Volume: calculated and measured

### TiRh (P4/mmm)
| source | value | notes |
|---|---|---|
| LDA | 14.08 Å³/atom | calculated |
| HSE06 | 14.58 Å³/atom | calculated |
| GGA-PBE | 14.98 Å³/atom | calculated |
| measured | 14.60 Å³/atom | diffraction |

### LaOF (P4/nmm)
| source | value | notes |
|---|---|---|
| HSE06 | 14.15 Å³/atom | calculated |
| GGA-PBEsol | 13.86 Å³/atom | calculated |
| r²SCAN | 14.22 Å³/atom | calculated |
| measured | 16.32 Å³/atom | diffraction |

### C4S6 (P21/c)
| source | value | notes |
|---|---|---|
| r2SCAN+D3(BJ) | 19.14 Å³/atom | calculated |
| LDA | 16.91 Å³/atom | calculated |
| HSE06+D3(BJ) | 18.69 Å³/atom | calculated |
| measured | 19.62 Å³/atom | 293 K, diffraction |
| measured | 19.03 Å³/atom | 293 K, diffraction |

### UOCl2 (Pbam)
| source | value | notes |
|---|---|---|
| r2SCAN+U | 23.08 Å³/atom | calculated |
| measured | 22.60 Å³/atom | diffraction |